First-principles data

Crystal	Space group	System	Theory	Remark	Result	experimental value
L21 NbCo2Al	-	(001) biaxial strain, ε = +0.8%	WC	-	density of states within about 0.2 eV of the Fermi energy 0.367 states/eV per atom; average Fermi velocity 3.008 10⁵ m/s; spin polarisation near the Fermi level 50.32 %; maximum atom-resolved spin moment 0.946 Bohr magnetons	unstrained NbCo2Al (Fm-3m): ordered moment 0.67 μB (for Co)
Sr2AlTaO6	R-3	-	GGA-PBEsol	-	wavenumber of the lowest-lying optical phonon at the Brillouin zone centre (negative if imaginary) -41.08 cm-1; average electronic part of the relative permittivity 4.386; n∞ (orientational average) 2.094; birefringence Δn (ne − no) -0.001	-
LaAgGa6	P4/mmm	-	HSE06 hybrid DFT	-	computed bandgap energy 0.00 eV	-
tetragonal MnCuZn6	P4/mmm, no. 123	(001) biaxial strain, ε = -1%	mTASK	-	total magnetic moment per atom 0.50 Bohr magnetons per atom	-
rhombohedral Cd3Hg2SeTe4	R3m, no. 160	-2.4% biaxial strain parallel to (10-10), zero out-of-plane strain	GGA-PBEsol	-	computed bandgap energy 0.00 eV	-
K3TeO4Cl	P-43m	-	GGA-PBEsol	-	formation enthalpy -1.56 eV/atom	-
Al2SiSe	I-42d	-	AM05	-	computed minimum direct energy gap 1.299 eV	-
triclinic Cd4Hg2S4TeSe	P1, no. 1	+4.5% biaxial strain parallel to (001), zero out-of-plane strain	r2SCAN meta-GGA	without LO-TO splitting	highest-frequency Γ mode without LO–TO splitting 251 cm-1	-
rhombohedral Mg2CdZn2S5	R3m, no. 160	-	GGA-PBEsol	-	wavenumber of the lowest-lying optical phonon at the Brillouin zone centre (negative if imaginary) 31.84 cm-1; average electronic part of the relative permittivity 5.289; orientation-averaged phonon thermal conductivity at 300 K 7.909 W/(m K); in-plane (⊥ c) lattice thermal conductivity at 300 K 9.812 W/(m K); average lattice thermal conductivity of the isotopically pure crystal at 300 K 8.166 W/(m K); n∞ (orientational average) 2.300	-
triclinic LuO2	P-1, no. 2	fixed LaO2 cell	PET-MAD-S 1.6 (machine-learned potential)	doubtful: a control may not isolate what it is meant to, or may not be quite as described; without LO-TO splitting	highest-frequency Γ mode without LO–TO splitting 1012 cm-1	-
monoclinic In3GaTe2SeS	Cm, no. 8	-	DFT-LDA	-	effective mass of electrons 0.10 m_e	-
InAl2N3	P3m1	+2% uniaxial strain along [0001]	DD-PBE0	-	computed minimum direct energy gap 2.200 eV	-
L12 VPt3	-	+1.5% [001] uniaxial strain	MEAM (force field)	without LO-TO splitting	highest-frequency Γ mode without LO–TO splitting 254 cm-1	-
Mg2SSe	I-42d	-	r2SCAN meta-GGA	-	wavenumber of the lowest-lying optical phonon at the Brillouin zone centre (negative if imaginary) 96.58 cm-1; orientation-averaged phonon thermal conductivity at 300 K 13.80 W/(m K); in-plane (⊥ c) lattice thermal conductivity at 300 K 13.72 W/(m K); κL,c(300 K) 13.97 W/(m K); average lattice thermal conductivity of the isotopically pure crystal at 300 K 14.52 W/(m K)	-
monoclinic Ir2Cu2Rh	C2/m, no. 12	-	GGA-PBEsol	doubtful: it relaxed to a cell whose proportions differ from the given one's by over 8%	density of states within about 0.2 eV of the Fermi energy 0.971 states/eV per atom; isotropic shear modulus μ (Hill approximation) 127.1 GPa; Young's modulus E in the Hill approximation 329.2 GPa; elastic constant C11 508.0 GPa; elastic constant C12 177.6 GPa; elastic constant C13 154.5 GPa	-
hexagonal Mg5CdO6	P-6m2, no. 187	-	PBE0-1/3	-	computed bandgap energy 4.70 eV	-